1. Mg3Y3RhCuZn (#190): vdW-DF3-opt2 electronic density of states near the Fermi level (within about 0.4 eV) 0.732 states/eV per atom
2. IrFeBi2O8 (#65): r²SCAN electronic density of states near the Fermi level (within about 0.4 eV) 0.325 states/eV per atom, spin polarisation near the Fermi level -49.83 %, maximum spin magnetic moment on a single atom 3.969 μB
3. Si8Ge3C3Sn2 (Pm): SCAN+rVV10 electronic density of states near the Fermi level (within about 0.4 eV) 0.102 states/eV per atom
4. Co2FeSi (#225): PBEsol electronic density of states near the Fermi level (within about 0.4 eV) 1.183 states/eV per atom, spin polarisation near the Fermi level -68.64 %, maximum spin magnetic moment on a single atom 2.651 μB; vs measured: ordered moment = 2.6 μB (L2_1 full Heusler, for Fe, 300 K, XMCD at L2)